(010) ordered Hf₀.₅Zr₀.₅O₂ surface (space group P2₁/m), 3.6 Å film
functional: HSE06@PBE
electron affinity: 1.8 eV

(112̄0) HfSiC₂ surface (space group P3m1), 6.7 Å film
functional: HSE06@PBE
theoretical smallest direct gap: 1.946 eV

Fe3Ge (space group Pm-3m), (111) surface, 6.2 Å film
functional: GGA-PBEsol
remark: doubtful
density of states within about 0.2 eV of the Fermi level: 0.653 states/eV per atom
spin polarisation near the Fermi level: -23.70 %

(100) Ga₃P₂As surface (space group Imm2), 7.8 Å film
functional: GGA-PBE
electron affinity: 4.1 eV

(112̄0) ordered Ta₀.₅Nb₀.₅C surface (space group P6̄m2), 5.5 Å film
functional: GGA-PBE
remark: doubtful: it includes the strain energy of another functional's geometry
surface energy: 2.1 J/m²

HgTe (space group F-43m)
functional: Stillinger-Weber (force field)
volume: 34 Å³ per atom
experiment: volume 34.01 Å³/atom (diffraction)

(110) KCsTe₃ surface (space group Cmc2₁), 6.9 Å film
functional: PW91
theoretical band gap: 1.1 eV

Cd₆S₃Te₂Se (space group P31m)
functional: PET-OMat-S+D3(BJ) (machine-learned potential)
volume: 29 Å³ per atom

ZnSr₂N₂ (space group I4/mmm), Al incorporated on the Zn sublattice, 1 in 5
functional: GGA-PBEsol
substitution energy: -0.3 eV

(110) zinc-blende FeN surface (space group F4̄3m), 9.0 Å film
functional: GGA-PBE
remark: doubtful
surface energy: 1.4 J/m²

PbBaSO₆ (space group F4̄3m), neutral vacant Ba site, 36-atom cell, from the pure elements
functional: PET-OMAD-S (machine-learned potential)
formation energy: 7.4 eV

ZrSSe (space group P6̄m2), neutral vacant Zr site (next to 6 S), 24-atom cell, from the pure elements
functional: DFT-LDA
remark: doubtful: it includes the strain energy of another functional's geometry
formation energy: 6.3 eV

Ta₂ZrSi₉C₁₂ (space group P31m)
functional: GFN1-xTB (tight binding)
density of states within about 0.4 eV of the Fermi level: 0.348 states/eV per atom
energy of mixing from TaSi3C4 and ZrSi3C4 in the P3m1 structure: -163.8 meV/atom

SeS₂ (space group C2)
functional: revPBE+D3(BJ)
remark: doubtful: it relaxed to a cell whose proportions differ from the given one's by over 8%
shear modulus (Hill average): 18.11 GPa
Young's modulus (Hill average): 43.93 GPa
energy of mixing from Se and S in the P3221 structure: 26.74 meV/atom
Poisson's ratio (Hill average): 0.213

PtCo₄Fe₅ (space group P4/mmm)
functional: GGA-PBEsol
density of states within about 0.4 eV of the Fermi level: 0.824 states/eV per atom
spin polarisation near the Fermi level: -53.29 %
largest spin moment on one atom: 2.789 μB

LaIr2Si2 (space group I4/mmm)
functional: r²SCAN
theoretical band gap: 0.0 eV
experiment: LaIr2Si2 (P4/nmm): band gap 0 eV (a metal, no gap)

(101̄0) wurtzite ZnS surface (space group P6₃mc), 16.4 Å film
functional: GGA-PBEsol
electron affinity: 3.8 eV
experiment: ZnS (cubic, F-43m): electron affinity 3.9 eV (298 K)

(010) CoLiF₄ surface (space group P2₁/c), 7.2 Å film
functional: GGA-PBE
remark: not the ground state
surface energy: 0.3 J/m²

211 MAX phase AlNb₂C
functional: GGA-PBE
density of states within about 0.4 eV of the Fermi level: 0.385 states/eV per atom

wurtzite MgSe (space group P63mc)
functional: GGA-PBEsol
formation energy: -1.2 eV per atom
experiment: MgSe (NaCl type (B1), Fm-3m): formation enthalpy -272 kJ/mol (298 K)

AuKRb₂O (space group P4/mmm)
functional: GGA-PBEsol
formation energy: -0.6 eV per atom

ZrTe₂ (space group P3̄m1), two-dimensional (2D) nanosheet, 2 layers
functional: PBE+D3(BJ)
cleavage energy: 0.6 J/m²

PtSnSe₄ (space group P3̄m1)
functional: rev-vdW-DF2
lattice constant a: 3.827 Å
lattice constant c: 11.02 Å

(010) ordered In₀.₂₅Al₀.₂₅Ga₀.₅P surface (space group Cm), 9.9 Å film
functional: HSE06@PBE
ionization energy: 5.9 eV

Hf₂Ge (space group I4/mcm), neutral vacant Ge site, under -2% of biaxial strain in the (001) plane, 24-atom cell, Ge-rich
functional: GGA-PBE
formation energy: 2.9 eV

(100) ordered RuSbTe₀.₅S₀.₅ surface (space group P2₁), 11.9 Å film
functional: GGA-PBE
surface energy: 0.9 J/m²

InPd₂La (space group P6₃/mmc), Lu incorporated on the La sublattice, 1 in 8
functional: DFT-LDA
density of states within about 0.4 eV of the Fermi level: 0.524 states/eV per atom

(101) In₂CdSe₄ surface (space group I4̄2m), 15.9 Å film
functional: PET-MAD-S 1.6 (machine-learned potential)
surface energy: 0.5 J/m²

Si₂CGe (space group P3m1)
functional: GGA-PBE
density of states within about 0.4 eV of the Fermi level: 0.168 states/eV per atom

BiSb₃Se₂Te₄, neutral vacant Se site (next to 2 Bi and 4 Sb) in a sheet, 20-atom cell
functional: GGA-PBEsol
ionization energy: 4.4 eV

ordered In₀.₅Ga₀.₅P₀.₅As₀.₅ (space group R3m), Pb incorporated on the Ga sublattice, 1 in 7
functional: GGA-PBEsol
theoretical widest gap near the Fermi level: 0.450 eV
theoretical gap between filled and empty levels: 0.000 eV

SnSi₂CGe₂ (space group P3m1), Sb incorporated on the Ge sublattice (next to 3 Si and 1 Sn), 1 in 8
functional: GGA-PBEsol
lattice constant a: 3.827 Å
lattice constant c: 9.400 Å
mean distance from the doped site to its 4 nearest neighbours: 2.608 Å
change in volume per atom: 2.081 %